r2SCAN+rVV10 predicts that MgGa2SnAs4 [I-42m] has a mass density of 4.87 g cm⁻³, an energy above the convex hull of competing phases of 24 meV per atom and an E_coh per atom of 3.35 eV/atom. r2SCAN+U gives V4Mo2O13 [P1] a mass density of 4.25 g cm⁻³ and an energy above the convex hull of competing phases of 101 meV per atom. a fit to the RPA's screening (on r2SCAN's bands) gives orthorhombic calcium titanium oxide a range-separation parameter μ of 1.43 Å⁻¹. r2SCAN+U gives FeAlTiO5 [Cmc21] a calculated band gap E_g of 2.9 eV. DFT-PBEsol gives La2Ni4ZnGe3 [P4mm] a total magnetic moment per atom of 0.0 Bohr magnetons per atom. a fit to the RPA's screening (on r2SCAN's bands) gives ZnSc2O4 [Fd-3m] a range-separation parameter μ of 1.43 Å⁻¹. DFT-r2SCAN predicts that CaBi2 [Cmcm] has a total magnetic moment per atom of 0.0 Bohr magnetons per atom. DFT-r2SCAN predicts that Ba3Hg4Pb7 [C2/m] has a calculated band gap E_g of 0.0 eV. As measured, Sr2Ta2O7 (Cmcm) has a band gap of 4.6 eV and a band gap of 4.6 eV (powder). r2SCANh predicts that Sr2Ta2O7 [Cmcm] has a calculated E_g^dir of 4.33 eV, a calculated band gap with SOC of 4.29 eV, a mass density of 7.03 g cm⁻³ and an energy above the convex hull of competing phases of -12 meV per atom. DFT-r2SCAN gives the Sc3AgS (102) surface [Pnma] a specific surface energy of 1.2 J m-2. r2SCAN, from the Fermi surface predicts that Hf5ZrN3 [C2/m] has a mean free-carrier plasma frequency ω_pl of 3.96 eV. DD-r2SCANH with spin-orbit coupling predicts that MgAs2 [I4_122] has an energy by which the lowest direct gap exceeds the band gap with the DD-r2SCANH functional of 0.00 eV. DFT-HSE06 predicts that Mg2BiN [R-3m] has a ΔH_f of -0.6 eV/atom. phonons alone in r2SCAN, at 300 K gives Ti8C3N4 [C2/m] a r2SCAN electron mean free path at 300 K of 8.6 nm. DFT-r2SCAN predicts that rock-salt lead polonide has a total magnetic moment per atom of 0.0 Bohr magnetons per atom. r2SCAN+rVV10 predicts that Hg4In5Te [C2/m] has a ΔH_f of -0.1 eV/atom. DFT-r2SCAN predicts that Y3RuAl3Si2 [P-62m] has a product λ⟨ω²⟩ of EPC constant and mean square phonon frequency in r2SCAN, with any SOC correction of 144 meV² and an α²F-weighted log-average phonon energy from r2SCAN, including any correction for SOC of 21.8 meV. an independent-particle absorption spectrum (r2SCAN, shifted to HSE06's gap) predicts that calcium magnesium nitride [P-3m1] (gap: HSE06, wavelength: 405, thickness: 500) has a calculated absorption onset relative to the band gap of 0.05 eV, a real refractive index (405 nm) of 2.49 and a 405 nm birefringence of 0.133. DFT-r2SCAN predicts that distorted infinite-layer CaFeO2 (remark: without LO-TO splitting) has a maximum zone-center phonon frequency (no LO-TO splitting) of 645 1/cm. HSEsol predicts that In4SnSe8 [R3m] (remark: without LO-TO splitting) has a maximum zone-center phonon frequency (no LO-TO splitting) of 227 1/cm. Boltzmann equation in PET-MAD, on a structure that the potential relaxed and DFT didn't gives phenacite-type germanium(IV) nitride (temperature: 300) a relative coherence contribution to the lattice thermal conductivity at 300 K (BTE, machine-learned potential) of 0.39 %, a proportion of heat-carrying phonon scattering due to 4-phonon interactions at 300 K (Peierls-Boltzmann equation, machine-learning force field) of 5.2 %, a MFP below which phonons contribute 50% of κ_lat at 300 K (ML potential, BTE) of 80.5 nm, a BTE-calculated a-axis lattice thermal conductivity κ_L at T = 300 K using a machine learning potential (MLP) of 34.55 W/(m·K), a lattice thermal conductivity along the b axis at 300 K from the Boltzmann transport equation with a machine-learning potential of 34.55 W/(m·K) and a κ_L,c(300 K) from MLIP + phonon BTE of 97.90 W/(m·K). Meep, on r2SCAN with the gap of HSE06 gives Lu2Mo4O15 [P2_1/c] a metalens zone efficiency at 365 nm of 67.9 %. DFT-r2SCAN gives InSeCl [P21/c] an EPC constant λ at an n-type doping level of 0.05 electrons/atom (r2SCAN) of 0.55, an ω_log (r2SCAN, electron doping of 0.05 e/atom) of 13.1 meV, an anisotropic T_c at a doping of 0.05 electrons per atom (r2SCAN) of 2.4 K and a r2SCAN superconducting transition temperature at a doping of 0.05 electrons per atom of 2.4 K. DFT-r2SCAN gives LiGaMo2O8 [P-1] a total magnetic moment per atom of 0.0 Bohr magnetons per atom.